Nd2Mn3Sn2Ge3 in Ibam by PBE -> cell volume per atom 20 Å3/atom
Ga₇P₄Sb₃ in Cm, Cm configuration, 57% heteroatomic pairs by PBE+D4 (remark: doubtful: it includes the strain energy of another functional's geometry) -> formation energy -0.2 eV per atom
AlB₅As₆ in Amm2, P = 0.5 GPa by PBE+D3(BJ) -> longest center-to-vertex distance in the As coordination polyhedron 2.035 Å, volumetric change -1.775 %
alpha-quartz SiO2 in P3221, at 16 GPa by PBE -> average electron effective mass 0.46 mₑ; vs experiment: SiO2 (amorphous): electron mass 0.5 m_e (film, tunnelling effective mass, thermally grown thin oxide, Fowler-Nordheim tunnelling)
PtCu in P3m1 by LDA -> formation energy -0.1 eV per atom
CsAu₃O₂ in P-3m1, under biaxial strain of -1.5% in the (10-10) plane by TPSS (remark: doubtful) -> average electron effective mass 1.81 mₑ
Mg₂Hg₂SeTe₃ in Fmm2 by PBE -> harmonic mean of the directional hole effective masses 0.189 mₑ
InP2N3 in Cm by PBE -> formation energy -0.2 eV per atom
Mg₅ZnSe₆ in C2/m by PBEsol -> theoretical density 4.589 g/cm³, mean NN distance 2.695 Å, lattice parameter along the a axis 19.91 Å, unit-cell parameter b 3.833 Å, c-axis length 6.643 Å, conventional unit cell angle β 109.4 deg
YAlN₂ in R-3m by TPSS -> cell volume per atom 12 Å3/atom
PtNiTe2 in R3m, +1.6% biaxial strain in the (0001) plane, other dimensions held by PET-OMAD-S (machine-learned potential) -> strain-induced change in total energy 6.950 meV per atom, average in-plane stress (tensile positive) 3.223 GPa
MnPt₅Ni₆ in P4/mmm, under biaxial strain of +1% in the (001) plane by r2SCAN -> lattice parameter along the a axis 2.744 Å, c-axis length 20.81 Å, theoretical density 14.65 g/cm³, mean NN distance 2.588 Å, shortest center-to-vertex distance in the Pt coordination polyhedron 2.604 Å, longest center-to-vertex distance in the Pt coordination polyhedron 2.744 Å
RhSb₃ in Im-3, biaxially strained by +2.4% in the (001) plane, cell otherwise fixed by LDA -> mean NN distance 2.628 Å, shortest center-to-vertex distance in the Sb coordination polyhedron 2.613 Å, longest center-to-vertex distance in the Sb coordination polyhedron 3.022 Å
Ga2Al3P5 in Imm2 by PBEsol -> cell volume per atom 20 Å3/atom
Ti₁₁Cr₂In₃ in Pmm2 by PBE -> cell volume per atom 17 Å3/atom
GaAlP2 in R3m by GLLB-SC -> harmonic mean of the directional hole effective masses 0.299 mₑ
PtOS in P3m1 by LDA -> formation energy -0.6 eV per atom
In₂AlPAs₂ in Cm, under uniaxial strain of +1.6% in the [010] direction by LDA -> longest center-to-vertex distance in the Al coordination polyhedron 2.470 Å, mean transverse normal strain -0.454 %
6H-SiC in P63mc, +5.4% shear strain between [11-20] and [0001] by HSE06@PBE -> calculated lowest direct band-gap energy E_dir 4.063 eV; vs experiment: unstrained SiC (3C, F-43m): smallest direct gap 6.0 eV (298 K)
VMoTe₄ in P-6m2 by PBE -> magnetic moment per atom 0.2 μ_B/atom
C in Fmmm by rev-vdW-DF2 -> cell volume per atom 9 Å3/atom; vs experiment: volume 8.74 Å³/atom (diffraction)
V₂SeS in C2/m by rev-vdW-DF2 -> electronic density of states near the Fermi level (within about 0.2 eV) 0.979 states/eV per atom
rock-salt HfC, under biaxial strain of -3% in the (001) plane by PBEsol -> electronic density of states near the Fermi level (within about 0.2 eV) 0.145 states/eV per atom, strain-induced change in total energy 46.67 meV per atom, average in-plane stress (tensile positive) -21.86 GPa
CsFeS2 in Immm, +3% biaxial strain in the (001) plane, other dimensions held by PBEsol -> magnetic moment per atom 0.0 μ_B/atom